Simulation summary

## orthorhombic Cu1 Mo1 [Pnma]
HISS results
theoretical bandgap energy: 0.00 eV

## monoclinic H8 N2 Pb4 S2 [C2/c]
GW (G₀W₀@r2SCAN) results
theoretical bandgap energy: 2.76 eV

## orthorhombic Fe2 In1 Y2 [Cmmm]
r2SCAN results
theoretical bandgap energy: 0.00 eV

## cubic Ga1 O3 Pr1 [Pm-3m]
PBEsol results
theoretical bandgap energy: 0.00 eV

## tetragonal Co1 Mn1 Nb1 Si2 [I-4m2]
HSE12s results
remark: not the ground state
theoretical bandgap energy: 0.00 eV

## cubic C6 Co1 Cs2 N6 Na1 [Fm-3m]
HSE06 results
theoretical bandgap energy: 6.85 eV

## triclinic C10H8Cl2AgI2N2 [P-1], -2.4% biaxial strain parallel to (001)
LDA results
theoretical bandgap energy: 0.00 eV

## cubic ordered Ta0.25Nb0.75B [Pm-3m], under uniaxial strain of -0.8% in the [110] direction
HSE06 results
theoretical bandgap energy: 0.00 eV

## triclinic C8H20Cu2I2N4S4 [P-1], -0.75% biaxial strain parallel to (010)
DSH+SOC results
theoretical bandgap energy: 4.88 eV

## rhombohedral Br3 Ni1 [R-3c]
PBEsol results
theoretical bandgap energy: 0.00 eV

## monoclinic Cd3 Hg2 Mg1 Te6 [C2]
HSE06 results
theoretical bandgap energy: 1.24 eV

## hexagonal ordered Sn2NTe0.5Se0.5 [P-6m2]
r2SCAN results
theoretical bandgap energy: 0.00 eV

## tetragonal Ca1 O6 Pb2 Ti1 [P4mm], +1.5% biaxial strain in (001), no Poisson relaxation
HSE06 results
theoretical bandgap energy: 1.43 eV

## triclinic Cl1 N1 [P-1]
HSE06 results
theoretical bandgap energy: 4.51 eV

## monoclinic CH3Cl [P2_1/c]
DD-r2SCANH results
theoretical bandgap energy: 9.44 eV

## tetragonal As2 Ba2 Mn1 O2 Zn2 [I4/mmm], ferromagnetic (001) sheets with alternating magnetization
HSE06 results
theoretical bandgap energy: 0.00 eV

## C14H10Ga2Cl4O4 [P-1]
DD-RSH-CAM+SOC results
theoretical bandgap energy: 5.76 eV

## AsNi2GaO6 [R3]
evGW0@r2SCAN results
theoretical bandgap energy: 2.92 eV

## monoclinic Mg2 Pb1 Te4 Zn1 [Cm], in the unit cell of Mg2CdZnTe4
DSH results
theoretical bandgap energy: 1.29 eV

## Ca2CrO4 [I4/mmm], spins alternating (101) planes
HSE06 results
theoretical bandgap energy: 0.00 eV

## VGeO4 [I41md]
PBEsol results
theoretical bandgap energy: 0.00 eV

## orthorhombic Ag1 C1 N1 O1 [Cmcm], 4 GPa
N12-SX results
theoretical bandgap energy: 2.57 eV
experimental value: Ag1 C1 N1 O1 (Cmcm) at ambient pressure: optical gap = 4.0 eV (optical)

## cubic SnTiO3 [Pm-3m], starting symmetry: Pmmm
r2SCAN results
theoretical bandgap energy: 1.26 eV
experimental value: SnTiO3 (R-3): band gap = 1.82 eV (powder, diffuse reflectance)

## Cd6S2Se3Te [Pm], +0.8% uniaxial strain along [001]
HSE06@PBE results
theoretical bandgap energy: 1.05 eV